We ran HSE on Ta2PbO6 in C2/m and found that its volume is 15 Å³/atom.
When Ga2Fr2P2O in C2/m is calculated with HSE, the volume is 26 Å³/atom.
When La2SrTe2F4 in I4/mmm is calculated with PBEsol+D3(BJ), the volume is 20 Å³/atom.
When D022 Pd3Ta in I4/mmm (under uniaxial strain of +1.2% in the [100] direction) is calculated with GGA-PBEsol, the volume is 15 Å³/atom. In the lab, unstrained Pd3Ta (I4/mmm) shows a volume of 15.01 Å³/atom (diffraction).
We ran DFT-LDA on NiIrBa2O6 in Fm-3m (remark: doubtful) and found that its volume is 12 Å³/atom.
We ran DFT-LDA on Hg5S3Te2 in I-4m2 and found that its volume is 28 Å³/atom.
We ran B3LYP on ordered K0.5Na0.5MgBi in P4mm and found that its volume is 33 Å³/atom.
We ran MACE-MPA-0 (machine-learned potential) on Sc2YLa5O12 in P1 and found that its volume is 16 Å³/atom.
When InAsSnS in R3m is calculated with GGA-PBEsol, the volume is 27 Å³/atom.
We ran r2SCAN+SOC on Al2AuNb in P4/mmm and found that its volume is 16 Å³/atom.
When CuAu-ordered Ga0.5Al0.5As (-0.75% equibiaxial strain in (100)) is calculated with PET-OMat-S (machine-learned potential), the volume is 23 Å³/atom.
We ran r2SCAN+D3(BJ) on Xe in P6_3/mmc and found that its volume is 61 Å³/atom.
We ran DFT-LDA on AuIrMoV in Pmmm and found that its volume is 14 Å³/atom.
We ran TM on full-Heusler AuBa2Sb (+4.5% equibiaxial strain in (001)) and found that its volume is 36 Å³/atom.
We ran GGA-PBEsol on ordered Ga0.25Al0.25In0.5As in P2/m and found that its volume is 21 Å³/atom.
When ordered Ga0.8Al0.2P0.4As0.6 in R3m (+1.5% equibiaxial strain in (0001)) is calculated with SevenNet-l3i5 (machine-learned potential), the volume is 23 Å³/atom.